compound & space group & theory & result & measured \\
\hline
BiSeI & Pnma & r2SCAN+rVV10 & volume per atom 34 A^3/atom & volume = 32.34 Å³/atom (293 K, diffraction) \\
lead cadmium sulfide PbCdS$_2$ & R$\bar{3}$m, No. 166 & r²SCAN & lowest optical phonon frequency 61 cm-1; frequency of the softest polar mode 61 cm-1; width of the range with a negative dielectric constant within the 30–330 cm⁻¹ window 126 cm-1 & - \\
Mn-Pt-Zn compound Mn$_2$PtZn & I4/mmm, No. 139 & r²SCAN & D$_{calc}$ 10.47 g/cm³; cohesive energy E$_c$ 3.87 eV per atom; electronic density of states at the Fermi level N(E$_F$) 0.368 per eV per atom & - \\
calcium bismuth telluride CaBiTe$_2$ & P4/mmm, No. 123 & anisotropic Eliashberg theory in PBEsol & superconducting critical temperature T$_c$ (anisotropic Migdal–Eliashberg) 3.3 K & - \\